[LAK] vanadium dioxide (space group Pnma): magnetic moment = 0.3 μB/atom
[PBEsol] ordered MgSe0.25Te0.75 (space group P3m1): hole mass (harmonic mean over directions) = 0.498 m_e
[WC] NiCo2Al2 (space group P3m1): magnetic moment = 0.4 μB/atom
[AM05] cadmium chloride (space group P4_2/mnm) (remark: doubtful: it includes the strain energy of another functional's geometry): formation energy = -1.0 eV/atom [expt.: CdCl2 (C19, R-3m): formation enthalpy -391.5 kJ/mol (298.15 K)]
[PBEsol] AuBiMo2O6 (space group Pmm2): volume = 13 Å³/atom
[MACE-MPA-0 (machine-learned potential)] TiNbO4 (space group Cmmm): volume = 12 Å³/atom
[r²SCAN+SOC] Sn5Si7 (space group Cm): density of states within about 0.4 eV of the Fermi level = 0.060 states/eV per atom
[PBE] WMoN2 (space group P-6m2), P-6m2 order with 12% unlike pairs: density of states within about 0.4 eV of the Fermi level = 0.464 states/eV per atom
[SevenNet-l3i5 (machine-learned potential)] zirconium silicate (space group Cmmm): lowest optical phonon at the zone centre (negative if imaginary) = 157.7 cm⁻¹
[r²SCAN] Mn2Co3NiO6 (space group C2/m): largest spin moment on one atom = 3.930 μB
[LDA+U] PbMnI4 (space group R-3m), -0.5% biaxial strain in the (0001) plane: magnetic moment = 0.8 μB/atom
[r²SCAN] CoSi (space group Fm-3m): density of states within about 0.2 eV of the Fermi level = 0.648 states/eV per atom, mean Fermi velocity = 4.888 10⁵ m/s
[PBE] MnP-type palladium monosilicide, (001) biaxial strain, ε = +0.75%: lattice constant a = 5.659 Å, lattice constant b = 3.486 Å, lattice constant c = 6.144 Å, density = 7.370 g/cm³, mean distance to the nearest neighbour = 2.462 Å, shortest distance from Si to its first shell of neighbours = 2.462 Å [expt.: PdSi (Pnma): a = 5.617, b = 3.391, c = 6.153 Å (diffraction, on the paper's own axes); unstrained PdSi (MnP type, Pnma): density 7.693 g/cm³ (X-ray density)]
[PBE] Si4GeC3 (space group P-43m), -0.5% [111] uniaxial strain: lattice constant a = 4.691 Å, density = 3.555 g/cm³, mean distance to the nearest neighbour = 2.004 Å, shortest distance from Ge to its first shell of neighbours = 2.221 Å, longest distance from Ge to its first shell of neighbours = 2.223 Å, mean transverse strain = 0.091 %
[PBE] SrAl2ZrO6 (space group R32): volume = 11 Å³/atom
[PBE] CsReS4 (space group I4_1/amd): volume = 37 Å³/atom
[r²SCAN] HfNb3O8 (space group Immm), (001) biaxial strain, ε = -1.6%: density of states within about 0.4 eV of the Fermi level = 0.375 states/eV per atom, energy relative to the unstrained cell = 12.10 meV/atom, mean in-plane stress, positive in tension = -10.43 GPa
[PET-OMat-S (machine-learned potential)] cubic cesium lead bromide, (111) biaxial strain, ε = +1%: energy relative to the unstrained cell = 0.490 meV/atom, mean in-plane stress, positive in tension = 0.184 GPa
[r²SCAN] Cd4SSeTe2 (space group P3m1), +1.5% biaxial strain in the (0001) plane, other dimensions held: energy relative to the unstrained cell = 3.760 meV/atom, mean in-plane stress, positive in tension = 1.473 GPa
[PBEsol] Hf2TiVN4 (space group Cmmm), (001) biaxial strain, ε_∥ = +2%, ε_⊥ = 0: magnetic moment = 0.1 μB/atom
[PBE] VTaC2 (space group R-3m), +1.5% [0001] uniaxial strain: mean transverse strain = -0.336 %
[BLYP] 4H-germanium (space group P6_3/mmc), (0001) biaxial strain, ε = +2%: energy relative to the unstrained cell = 7.365 meV/atom, mean in-plane stress, positive in tension = 2.240 GPa
[PBEsol] VCo2 (space group P-3m1): density of states at the Fermi level = 1.354 states/eV per atom, mean Fermi velocity = 2.671 10⁵ m/s, spin polarisation near the Fermi level = -27.29 %, largest spin moment on one atom = 0.877 μB
[revPBE] MgPb2S2Se (space group Immm), (001) biaxial strain, ε = -1.2%: energy relative to the unstrained cell = 2.307 meV/atom, mean in-plane stress, positive in tension = -1.191 GPa